DFT results

| Formula | Space group | System | Functional | Remark | Result | experiment |
|---|---|---|---|---|---|---|
| Ga4PAsBiSb | Pm | - | PET-MAD-S 1.6 (machine-learned potential) | - | enthalpy of formation -0.22 eV atom⁻¹ | - |
| K6OSe2 | P-3m1, #164 | [1-100], [0001] shear strain component = +3% | r²SCAN | - | photon energy at which the absorption coefficient reaches 10 μm⁻¹ 3.240 eV; reflectance at 589 nm 12.38 %; refractive index n (λ = 589 nm) 2.085; optical extinction coefficient at a wavelength of 589 nm 0.011; refractive index n (λ = 193 nm) 1.365; optical extinction coefficient at a wavelength of 193 nm 1.524 | - |
| TlTiSe2 | C2/c | - | r²SCAN | - | enthalpy of formation -0.96 eV atom⁻¹ | - |
| Ti5SSe5Te4 | P3m1, #156 | - | vdW-DF-C09 | - | mean density of states in a window of roughly ±0.4 eV centred on EF 0.500 states/eV per atom | - |
| HfZrTaSe6 | R3, #146 | - | PBEsol | - | mean density of states in a window of roughly ±0.2 eV centred on EF 0.409 states/eV per atom | - |
| In3Te4 | C2/m, #12 | - | PET-OMat-S (machine-learned potential) | - | Voigt–Reuss–Hill shear modulus 5.81 GPa; E_VRH 16.10 GPa; VRH Poisson's ratio 0.385; polycrystalline P-wave velocity 2.260 km s⁻¹; polycrystalline shear wave velocity 0.979 km s⁻¹; Debye temperature ΘD from the average sound velocity 102.2 K | - |
| Sn3HgSTe3 | R3m, #160 | - | r²SCAN | doubtful: it includes the strain energy of another functional's geometry | enthalpy of formation -0.21 eV atom⁻¹ | - |
| RhNi7 | Fm-3m, #225 | (001) plane strained biaxially by -1.6% | v2-sregTM | - | mean density of states in a window of roughly ±0.2 eV centred on EF 1.325 states/eV per atom; spin polarization near the Fermi level -67.52 %; largest single-site spin moment (m_max) 0.811 Bohr magnetons | - |
| Ga2TeSe | P3m1, #156 | - | HSE06+D3 | - | calculated E_gap 1.18 eV | GaTe0.5Se0.5 (alloy, monoclinic, C2/m): band gap 1.8 eV (nanostructure, photoluminescence) |
| Hf2Cu2GeSiAs2 | P-4m2, #115 | - | HSE06 | - | volume 16.2 Å3/atom | - |
| WNb2Cr2N5 | Imm2, #44 | - | MACE-MPA-0 (machine-learned potential) | - | lowest zone-centre optic mode frequency (negative when imaginary) -65.18 1/cm | - |
| V2PtNi3 | P4/mmm | - | LDA | - | mean density of states in a window of roughly ±0.2 eV centred on EF 1.214 states/eV per atom | - |